First-principles data

At the DFT-r2SCAN level, Sc₄GeSe₃ (space group #139) shows a compression modulus of 85 GPa.
According to DFT-r2SCAN, Fe₃Co₄Al (space group #123) has a compression modulus of 203 GPa.
According to DFT-r2SCAN, Ba₄ZrRu₃O₁₂ (space group #166) has a compression modulus of 132 GPa.
At the DFT-r2SCAN level, TmIrSn (space group #189) shows a compression modulus of 135 GPa.
At the DFT-PBEsol level, Pd3Pt2 (space group I4/mmm) shows a compression modulus of 240 GPa.
At the r²SCAN+U+rVV10 level, TiICl₂ (space group #2) shows a compression modulus of 16 GPa.
At the DFT-r2SCAN level, K2Ca4Si8O21 (space group P-1) shows a compression modulus of 72 GPa.
According to DFT-r2SCAN, Ca₃Ti₂O₇ (space group #139) has a compression modulus of 167 GPa.
At the DFT-PBEsol level, rubidium difluorophosphate (space group #62) shows a compression modulus of 14 GPa.
At the DFT-r2SCAN level, BaBi₂O₅ (space group #63) shows a compression modulus of 99 GPa.
At the DFT-r2SCAN level, Ni₆O₇ (space group #2) shows a compression modulus of 182 GPa.
At the r²SCAN+rVV10 level, In3Te2 (space group R-3m) shows a compression modulus of 37 GPa.
At the DFT-r2SCAN level, Rh₂VSn (space group #139) shows a compression modulus of 192 GPa.
At the r²SCAN+U level, MgMnP₂O₇ (space group #5) shows a compression modulus of 126 GPa.
According to r²SCAN+rVV10, ordered GaTe₀.₂₅Se₀.₇₅ (space group #186) has a compression modulus of 30 GPa.
At the r²SCAN+U level, AgFeMo₂O₈ (space group #13) shows a compression modulus of 115 GPa.
At the r²SCAN+rVV10 level, chalcopyrite CuBSe₂ shows a compression modulus of 101 GPa.
Experimentally, BiTeI (P3m1) has a bulk modulus of 20.5 GPa (third-order Birch-Murnaghan fit). According to r²SCAN+D4, bismuth tellurium iodide (space group #156) has a compression modulus of 18 GPa.
According to r²SCAN+rVV10, Sc2AgHg (space group Fm-3m) has a compression modulus of 93 GPa.
At the DFT-r2SCAN level, Y₃TiN₄ (space group #65) shows a compression modulus of 190 GPa.
At the DFT-r2SCAN level, Ti₃MoAl₂ (space group #164) shows a compression modulus of 146 GPa.
At the r²SCAN+rVV10 level, Ir₇Pt (space group #166) shows a compression modulus of 376 GPa.
At the DFT-r2SCAN level, Ba₃La₄O₉ (space group #146) shows a compression modulus of 94 GPa.
At the DFT-r2SCAN level, Nb4SiC3 (space group P63/mmc) shows a compression modulus of 253 GPa.
At the DFT-r2SCAN level, NaCaBO₃ (space group #7) shows a compression modulus of 73 GPa.
According to DFT-PBEsol, NdIr₃B₂ (space group #191) has a compression modulus of 251 GPa.
According to r²SCAN+D4, Ta₂AsS₁₀ (space group #18) has a compression modulus of 15 GPa.
At the DFT-r2SCAN level, Cu₂In₂SeS₃ (space group #5) shows a compression modulus of 70 GPa.
According to r²SCAN+rVV10, Hg₅Pb (space group #59) has a compression modulus of 40 GPa.
At the DFT-r2SCAN level, MoZn₇ (space group #225) shows a compression modulus of 118 GPa.
Experimentally, ZnFe2O4 (Fd-3m) has a bulk modulus of 174 GPa (powder, synchrotron X-ray diffraction in He or Ne). According to r²SCAN+U, franklinite (zinc iron oxide) has a compression modulus of 184 GPa.
In experiments on FeGe (cubic B20, P213), the bulk modulus is 135 GPa (230 K, high-pressure synchrotron powder diffraction). At the DFT-r2SCAN level, monoclinic iron monogermanide shows a compression modulus of 110 GPa.